First-principles data

Crystal & Space group & Case & Functional & Remark & Result & experiment \\
\hline
LaPaO$_{4}$ & P4/mmm & - & r²SCAN & - & formation energy from the elements -3.95 eV/atom & - \\
bismuth metasilicate & Aem2 & - & HSE & - & calculated band gap 3.70 eV & - \\
Rh2Te3 & R-3 & - & PBEsol, at 300 K with vibrations & - & atomic volume at 300 K with phonon contributions (PBEsol) 22.53 Å³/atom & - \\
MgZrNi$_{2}$Bi$_{2}$ & I-42d & temperature: 300, doping: 20 & scattering in proportion to the density of states in r2SCAN with spin-orbit coupling & - & S (n-type, 10²⁰ cm⁻³, 300 K, τ ∝ 1/DOS) -161 μV/K; Seebeck coefficient α at 300 K for 10²⁰ cm⁻³ hole doping with relaxation time τ ∝ 1/DOS 26 μV/K & - \\
CaLaOs$_{4}$Si$_{4}$ & P4/mmm & - & r2SCAN+rVV10 & - & formation energy from the elements -0.65 eV/atom & - \\
BaCd$_{2}$P$_{2}$ & P-3m1 & - & HSE & - & total magnetic moment per atom 0.00 μB/atom & - \\
diniobium pentoxide & P2/m & - & HSE & - & calculated smallest direct gap 3.70 eV & Nb2O5 (orthorhombic, Pbam): band gap 3.5 eV \\
gold monocyanide & R3m & - & r2SCAN+D4 & - & volume per atom 18.4 Å³/atom & - \\
InAlS$_{3}$ & P2$_{1}$ & - & HSE06+D3 & - & calculated band gap 3.20 eV & - \\
chalcopyrite zinc silicon diphosphide & I-42d & - & HSE & - & total magnetic moment per atom 0.00 μB/atom & - \\
ferroelectric lithium metaniobate & - & - & r²SCAN & - & static k value 34.3 & static permittivity 28 (single crystal, along polar axis) \\
LiSmSe₂ & P3m1 & - & r²SCAN & - & volume per atom 26.6 Å³/atom & - \\
half-Heusler YNiBi & - & compare: mixture & GGA-PBE & - & V$_{atom}$ (PBE) 22.81 Å³/atom; formation energy ΔE$_{f}$ at the Perdew–Burke–Ernzerhof level -0.692 eV/atom & - \\
La$_{3}$Lu & Pm-3m & - & r²SCAN & - & volume per atom 35.1 Å³/atom & - \\
Li$_{2}$AuI$_{3}$ & C222 & - & r2SCAN+rVV10 & - & dn_avg/dP 65.90 10⁻³ per GPa; maximum stress-optic coefficient 79.13 per TPa; largest longitudinal-mode acousto-optic figure of merit 207 10⁻¹⁵ s³/kg; largest Brillouin scattering figure of merit n⁷p²/ρv 1544.9 10⁻⁹ m² s/kg & - \\
AgGe$_{2}$SbTe$_{4}$ & P4/mmm & - & r2SCAN+rVV10, for the best-conducting or the mean polarisation & above a zero of ε1 at 0.14 eV that is too damped to count & lowest plasmon energy (best-conducting or mean polarization) 16.55 eV & - \\
Ba$_{3}$N$_{4}$ & Immm & - & r2SCAN+rVV10, from the optical spectrum & - & ω$_{p}$,intra 2.52 eV & - \\
vacancy-ordered double perovskite caesium zirconium chloride & - & - & r²SCAN & - & static k value 6.0 & - \\
CsNbB$_{2}$O$_{6}$ & Pmn2$_{1}$ & - & DD-r2SCANH with spin-orbit coupling & - & calculated band gap 6.42 eV & - \\
Cs$_{2}$Au$_{2}$BrCl$_{5}$ & I4mm & - & r2SCAN+rVV10 with independent particles and HSE06's gap, where absorption reaches 1 per μm & by direct transitions alone, 0.05 eV above the indirect gap & photon energy at α = 1 × 10⁴ cm⁻¹ 1.09 eV & - \\
D019 MgCd$_{3}$ & - & - & r²SCAN & - & formation energy from the elements -0.06 eV/atom & formation enthalpy -20.8 kJ/mol for MgCd3, or -0.0538 eV/atom (298 K) \\
half-Heusler ScPtSb & - & - & r²SCAN & - & clamped-ion permittivity ε$_{∞}$ computed with the r2SCAN functional 15.72 & - \\
BaSrTh$_{2}$N$_{4}$ & P-6m2 & gap: HSE06, wavelength: 589, thickness: 500 & r2SCAN+rVV10 & - & calculated Kane energy at the minimum direct band gap 0.28 eV & - \\
M'-type lutetium orthotantalate & - & - & HSE & - & calculated band gap 5.75 eV & - \\
antimony sesquioxide & P2$_{1}$/c & - & r2SCAN+rVV10 & - & calculated band gap 2.60 eV & Sb2O3 (phase not stated): band gap 4.2 eV \\
thorium ditelluride & P4/nmm & - & HSE & - & calculated smallest direct gap 0.64 eV & - \\
Ge2N3H & Cmc21 & - & r²SCAN & - & ρ 4.51 g/cm^3; decomposition energy (negative if stable) -8 meV/atom; atomization energy per atom 4.29 eV/atom & - \\
Cs$_{2}$PoO$_{3}$ & P2$_{1}$/c & - & r²SCAN & - & ρ 5.70 g/cm^3; decomposition energy (negative if stable) -85 meV/atom; atomization energy per atom 3.45 eV/atom & - \\
Cs₃GaWO₆ & P1 & - & r²SCAN & without LO-TO splitting & highest optical phonon frequency at Γ 931 cm-1 & - \\
Cs$_{2}$NaNbS$_{4}$ & I-42m & - & r2SCAN+rVV10 & - & volume per atom 31.2 Å³/atom & - \\
MnP-type platinum monosilicide & - & - & r²SCAN & - & formation energy from the elements -0.69 eV/atom & formation enthalpy -120 kJ/mol, or -0.62 eV/atom (298.15 K) \\
YTc2Si2 & I4/mmm & - & r²SCAN & - & volume per atom 17.1 Å³/atom & - \\